First-principles data

| Compound | Symmetry | Case | experiment | Functional | Remark | Result |
|---|---|---|---|---|---|---|
| marcasite-type RuAs2 | - | - | density = 8.364 g/cm³ (loellingite, 298 K), a = 5.428, b = 6.183, c = 2.969 Å (diffraction, on the paper's own axes) | PBE | - | calculated density 8.086 g cm⁻³; average nearest-neighbor distance 2.465 Å; a 5.486 Å; lattice parameter b 6.241 Å; c-axis lattice parameter 3.010 Å; avg. NN distance at the Ru site (6 neighbors) 2.486 Å |
| perovskite GaYO3 | Pnma | - | - | MACE-MPA-0 (machine-learned potential) | - | lowest q = 0 optical phonon frequency ν_opt (minus sign if imaginary) 103.3 cm⁻¹ |
| monoclinic W6C5 | C2/m | +1.5% strain along the [100] axis, no transverse cell relaxation | - | PBE | - | near-Fermi-level density of states (DOS, window half-width ≈ 0.4 eV) 0.357 states/eV per atom; strain energy 4.763 meV atom⁻¹; uniaxial stress σ (positive in tension) 8.785 GPa |
| monoclinic ordered Al0.25In0.75Sb | Cm | - | - | PET-OMat-S (machine-learned potential) | - | cell volume per atom 34.9 Å³/atom |
| InGaN2 | P3m1 | - | - | PBE | - | Debye temperature from elastic wave velocities 456.5 K |
| hexagonal AlTa3C2 | P63/mmc | uniaxial strain ε = +2% along [1-100] | - | PBE | - | ⟨ε⊥⟩ -0.469 % |
| chalcopyrite CdGeAs2 | I-42d | - | highest zone-centre phonon = 274 cm⁻¹ (at room temperature, by Raman scattering, on a slice of an ingot) | MACE-MPA-0 (machine-learned potential) | without LO-TO splitting | highest phonon wavenumber at q = 0 (without LO–TO splitting) 232 cm⁻¹ |
| 1T-TaSe2 | P-3m1 | -0.75% biaxial strain in the (0001) plane | - | r2SCAN+rVV10 | - | lowest q = 0 optical phonon frequency ν_opt (minus sign if imaginary) 150.2 cm⁻¹ |
| rhombohedral ordered Mg0.5Zn0.5Se | R3m | - | - | RPBE+U | without LO-TO splitting | highest phonon wavenumber at q = 0 (without LO–TO splitting) 276 cm⁻¹ |
| rhombohedral Mn3CuLi2O8 | R3m | - | - | PBEsol | - | near-Fermi-level density of states (DOS, window half-width ≈ 0.4 eV) 0.256 states/eV per atom; spin polarisation near the Fermi level 84.31 %; largest local magnetic moment (spin contribution) 2.640 μB |
| hexagonal AlInO3 | P63/mmc | - | - | GW (G₀W₀@PBE) | - | calculated lowest direct bandgap 4.460 eV |
| Au2SiP2 | Cmcm | - | - | PBEsol | - | near-Fermi-level density of states (DOS, window half-width ≈ 0.2 eV) 0.322 states/eV per atom |